Calculated properties

r²SCAN run on ordered Ba0.5Sr0.5Se2Te (P-4, No. 81), superlattice, 1/1 stacking finished: volume = 29.1 Å³/atom
PBEsol run on HfFe2Al (Fm-3m) finished: volume = 13.1 Å³/atom
PET-OMAD-S (machine-learned potential) run on Cd2SiGeN4 (I-4), 3 + 3 superlattice finished: volume = 12.4 Å³/atom
PET-MAD-S 1.6 (machine-learned potential) run on ordered PbSe0.5S0.5 (P4/mmm, No. 123), superlattice, 3/3 stacking finished: volume = 28.2 Å³/atom
r²SCAN run on intermetallic Mn2CoRhZn4 (P4/mmm, No. 123), superlattice, 1/1 stacking finished: volume = 13.4 Å³/atom
HSE06 run on Zr3Pt2Ni (P21/m) finished: volume = 18.2 Å³/atom
SevenNet-l3i5 (machine-learned potential) run on LiBaCaCuO4 (Pmm2, No. 25), superlattice, 2/2 stacking finished: volume = 13.9 Å³/atom
PBEsol run on A15 V3Si (Pm-3n, No. 223) finished: volume = 12.6 Å³/atom; vs measured: volume = 13.30 Å³/atom (diffraction)
r²SCAN run on Au8CuAgIn2 (Pmma), 2 + 2 superlattice finished: volume = 17.8 Å³/atom
r²SCAN run on intermetallic Ni3Pd3Sn2 (P2_1/m, No. 11), superlattice, 2/2 stacking finished: volume = 14.5 Å³/atom
HSE06 run on magnesium aluminum gallium selenide (MgAlGaSe4) (P222, No. 16), superlattice, 1/1 stacking finished: volume = 25.3 Å³/atom
SOGGA run on VMoB3 (C2/m), 2 + 2 superlattice finished: volume = 8.7 Å³/atom
PBEsol run on lanthanum yttrium carbide (LaYC4) (P4/mmm, No. 123), superlattice, 1/1 stacking finished: volume = 15.1 Å³/atom
r²SCAN run on intermetallic TiCd (P4/nmm, No. 129) finished: volume = 18.8 Å³/atom; vs measured: volume = 18.88 Å³/atom (diffraction)
TM run on LaAg2In2 (I4/mmm) finished: volume = 24.1 Å³/atom
r²SCAN+SOC run on yttrium silver germanide (YAgGe) (P6_3/mmc, No. 194) finished: volume = 21.3 Å³/atom
PBEsol run on intermetallic MoCrNi (Imma, No. 74) finished: volume = 12.2 Å³/atom
PET-OMat-S (machine-learned potential) run on tantalum molybdenum ruthenium silicide (TaMoRu2Si2) (Pmm2, No. 25), superlattice, 1/1 stacking finished: volume = 14.5 Å³/atom
PBEsol run on Zr2CN (Pmmm, No. 47), superlattice, 3/3 stacking finished: volume = 12.3 Å³/atom
PBEsol run on lutetium tantalum nitride (LuTaN2) (P6_3/mmc, No. 194) finished: volume = 11.4 Å³/atom
r²SCAN run on ordered Sr0.5Ca0.5TiO3 (P4/mmm, No. 123), superlattice, 2/2 stacking finished: volume = 11.7 Å³/atom
LDA run on rubidium manganese chloride (Rb2MnCl4) (I4/mmm, No. 139) (remark: not the ground state) finished: volume = 26.7 Å³/atom; vs measured: volume = 29.40 Å³/atom (diffraction)
r²SCAN run on ordered GaSb0.5As0.5 (P3m1, No. 156), superlattice, 2/2 stacking finished: volume = 25.8 Å³/atom
PBEsol run on AgAuCu2Co2Sn2 (Pmmm), 2 + 2 superlattice finished: volume = 14.5 Å³/atom